vdW-DF-C09 predicts that K2FeRuO6 (Fm-3m) (1 + 1 superlattice) has a net magnetization of 0.33 Bohr magnetons per atom.

GGA-PBEsol predicts that Fe2CuCo2NiCdGa (P-4m2) (superlattice, 2/2 stacking) has a net magnetization of 1.00 Bohr magnetons per atom.

AM05+SOC gives LaCeCu2Si2 (P-6m2) (superlattice, 2/2 stacking) a net magnetization of 0.11 Bohr magnetons per atom.

BEEF-vdW gives InCrFBr2 (P4/mmm) a net magnetization of 0.80 Bohr magnetons per atom.

SCAN+rVV10 gives CaMnSbH (P4/nmm) (remark: not the ground state) a net magnetization of 0.86 Bohr magnetons per atom.

MVS gives CoSi (Pmmn) a net magnetization of 0.32 Bohr magnetons per atom.

DFT-LDA predicts that UPt4Sn (F-43m) has a net magnetization of 0.34 Bohr magnetons per atom.

In the lab, Ni0.75Pt0.25 (alloy) shows a saturation moment per atom of 0.44 μB. GGA-PBEsol gives PtNi3 (P6_3/mmc) a net magnetization of 0.59 Bohr magnetons per atom.

GGA-PBEsol gives SmCoGe (P4/nmm) a net magnetization of 2.03 Bohr magnetons per atom.

r²SCAN predicts that Ti3Mn3O (P-31m) (superlattice, 2/2 stacking) has a net magnetization of 1.33 Bohr magnetons per atom.

As measured, FeCoRuGe (F-43m) has a saturation moment per atom of 1.25 μB (5 K, isothermal magnetisation). GGA-PBEsol predicts that FeCoRuGe (R-3m) (superlattice, 2/2 stacking) has a net magnetization of 1.16 Bohr magnetons per atom.

r²SCAN gives Ce2Au2SiGe (P3m1) (1 + 1 superlattice) a net magnetization of 0.32 Bohr magnetons per atom.

HSE03 predicts that MnPtS4 (C2/m) has a net magnetization of 0.50 Bohr magnetons per atom.

r2SCANh gives GdLuO3 (P3m1) (superlattice, 1/1 stacking) a net magnetization of 1.40 Bohr magnetons per atom.

HSE gives NaCuMnTe2 (P3m1) a net magnetization of 1.00 Bohr magnetons per atom.

r²SCAN gives CrFeIrPt (Pmm2) (superlattice, 1/1 stacking) (remark: not the ground state) a net magnetization of 1.70 Bohr magnetons per atom.

GGA-PBEsol gives CoPt2 (I4/mmm) a net magnetization of 0.86 Bohr magnetons per atom.

rev-vdW-DF2 predicts that HfVSe4 (P-3m1) (superlattice, 1/1 stacking) has a net magnetization of 0.18 Bohr magnetons per atom.

MS0 gives Pt2CoNi2Al3 (R3m) a net magnetization of 0.19 Bohr magnetons per atom.

In the lab, Fe0.2Co0.8 (alloy) shows a saturation moment per atom of 1.95 μB. r²SCAN predicts that FeCo4 (I4/m) has a net magnetization of 1.96 Bohr magnetons per atom.

HSE gives SrEuCa2Mg2P2As2 (Cm) (superlattice, 1/1 stacking) a net magnetization of 0.70 Bohr magnetons per atom.

HSE predicts that Sr2VO3 (P-3m1) (remark: not the ground state) has a net magnetization of 0.50 Bohr magnetons per atom.

GGA-PBEsol predicts that Ni6MnBi (R-3m) (superlattice, 2/2 stacking) has a net magnetization of 0.61 Bohr magnetons per atom.

MS1 gives AlCo2 (Fd-3m) (remark: doubtful: the run may have ended in a false, metastable or unconverged electronic or spin state) a net magnetization of 0.57 Bohr magnetons per atom.